DFT results

[DFT (PBE)] K4Ni6AuSi2 (R-3m): largest on-site spin moment = 0.000 Bohr magnetons
[DFT (PBE)] VP2O7 (P21), -1.2% biaxial strain in the (100) plane: largest on-site spin moment = 0.786 Bohr magnetons, energy relative to the unstrained structure = 2.010 meV/atom, mean in-plane stress σ∥ (positive = tensile) = -2.004 GPa
[PBE+U] Mn₂Ni₂Ir₂O₉ (P3̄c1, trigonal): largest on-site spin moment = 4.260 Bohr magnetons
[PBE+U] GdTi₃F₁₅ (R3m, rhombohedral): largest on-site spin moment = 6.830 Bohr magnetons
[DFT (r2SCAN)] MoCrO₃F₂ (P2₁/m, monoclinic): largest on-site spin moment = 3.660 Bohr magnetons
[LDA (VWN)] EuCo₂Si₂ (I4/mmm, tetragonal), -1% biaxial strain in the (001) plane: largest on-site spin moment = 6.534 Bohr magnetons
[DFT (PBEsol)] CoNiO₂ (C2/m, monoclinic): largest on-site spin moment = 2.241 Bohr magnetons
[PBE+U] InCo₃Ga₂O₉ (Cmcm, orthorhombic): largest on-site spin moment = 2.960 Bohr magnetons
[DFT (PBE)] SrNi4Ga8 (I4/mmm): largest on-site spin moment = 0.000 Bohr magnetons
[revPBE] FeNiO₂ (C2/m, monoclinic): largest on-site spin moment = 3.520 Bohr magnetons
[DFT (PBE)] TiVO₄ (Cm, monoclinic), +3% uniaxial strain along [010], other dimensions held: largest on-site spin moment = 1.006 Bohr magnetons, energy relative to the unstrained structure = 8.715 meV/atom, uniaxial stress σ (positive in tension) = 7.944 GPa
[DFT (PBE)] Cs₂MnS₂ (Ibam, orthorhombic), +2% uniaxial strain along [001]: largest on-site spin moment = 4.097 Bohr magnetons, energy relative to the unstrained structure = 1.561 meV/atom, uniaxial stress σ (positive in tension) = 0.737 GPa
[DFT (r2SCAN)] Tl₂Ni₂O₃F₂ (C2/m, monoclinic): largest on-site spin moment = 1.600 Bohr magnetons
[hybrid DFT (HSE06)] MnZnSe₂ (R3m, rhombohedral) (remark: not the ground state): largest on-site spin moment = 4.423 Bohr magnetons
[DFT (r2SCAN)] CsFeGaF₆ (Imma, orthorhombic): largest on-site spin moment = 3.700 Bohr magnetons
[PBE+U] Ba₃Fe₂TiO₈ (Ama2, orthorhombic): largest on-site spin moment = 4.180 Bohr magnetons
[vdW-DF-C09] La2CoSnO6 (P4/mmm), at 6 GPa (remark: doubtful): largest on-site spin moment = 0.494 Bohr magnetons
[DFT (r2SCAN)] NaPbFe₂F₉ (C2/c, monoclinic): largest on-site spin moment = 4.270 Bohr magnetons
[BLYP+U] La₂FeAlO₆ (R3̄, rhombohedral), +1.5% biaxial strain in the (0001) plane (remark: not the ground state): largest on-site spin moment = 4.306 Bohr magnetons
[DFT (PBEsol)] RbFeZr₂O₆ (Amm2, orthorhombic), on the lattice of KFeZr2O6: largest on-site spin moment = 3.506 Bohr magnetons
[DFT (r2SCAN)] Na₂Ni₂F₇ (Imma, orthorhombic): largest on-site spin moment = 1.890 Bohr magnetons
[DFT (r2SCAN)] TlCuNiO2 (Pnma): largest on-site spin moment = 1.130 Bohr magnetons
[PBE+U] Sr3CrAlO6 (R-3c): largest on-site spin moment = 2.890 Bohr magnetons
[DFT (r2SCAN)] BaCo₂Ge₂O₈ (P1, triclinic): largest on-site spin moment = 3.000 Bohr magnetons
[DFT (PBEsol)] ScLaBiFeO6 (R3), -1.5% uniaxial strain along [0001] (remark: not the ground state): largest on-site spin moment = 3.675 Bohr magnetons, energy relative to the unstrained structure = 0.997 meV/atom, uniaxial stress σ (positive in tension) = -1.659 GPa
[PBE+U] Sr3CrO4F (I4/mcm): largest on-site spin moment = 2.830 Bohr magnetons
[AM05] CrSi (F4̄3m, cubic): largest on-site spin moment = 2.170 Bohr magnetons, total energy with respect to the P213 structure = 1610 meV/atom
[DFT (PBE)] K2MnPI (Ima2), +3% biaxial strain in the (100) plane, other dimensions held (remark: not the ground state): largest on-site spin moment = 3.985 Bohr magnetons, energy relative to the unstrained structure = 6.923 meV/atom, mean in-plane stress σ∥ (positive = tensile) = 0.981 GPa
[PBE+U] NaCoPbO₄ (Cmcm, orthorhombic): largest on-site spin moment = 2.910 Bohr magnetons
[DFT (LDA)] Cu₂MnBr₆, 2D slab: largest on-site spin moment = 3.211 Bohr magnetons
[DFT (PBE)] WCrO6 (P4/mmm), -3% biaxial strain in the (001) plane, other dimensions held (remark: doubtful): largest on-site spin moment = 0.103 Bohr magnetons
[SCAN] beta-Mn₂V₂O₇ (C2/m, monoclinic): largest on-site spin moment = 4.346 Bohr magnetons; vs lab value: Mn2V2O7 (alpha, triclinic, P-1): ordered moment 5.19 μB (single crystal, for Mn, 4 K, single-crystal neutron diffraction refinement)